Calculated properties

crystal & space group & method & volume per atom [Å³/atom] & experimental value \\
\hline
sodium tetrafluoroborate & F-43m & DFT (PBE) & 24.4 & NaBF4 (Cmcm): volume 12.11 Å³/atom (diffraction) \\
Gd1 Os2 Ta1 & Fm-3m & DFT (r2SCAN) & 17.7 & - \\
LuCdSbTe & P3m1 & hybrid DFT (HSE06) & 31.8 & - \\
H6 Ti1 V2 & Immm & DFT (r2SCAN) & 6.7 & - \\
scandium vanadate & P3112 & DFT (r2SCAN) & 14.6 & ScVO4 (I41/amd): volume 11.72 Å³/atom (diffraction) \\
Pt3 S4 Tl2 & P2/m & r²SCAN+rVV10 & 21.2 & - \\
Cs4 O11 Pu3 & C2/m & DFT (r2SCAN) & 19.7 & - \\
Fe2O3 & Cm & r²SCAN+U & 11.1 & Fe2O3 (R-3c): volume 10.06 Å³/atom (diffraction) \\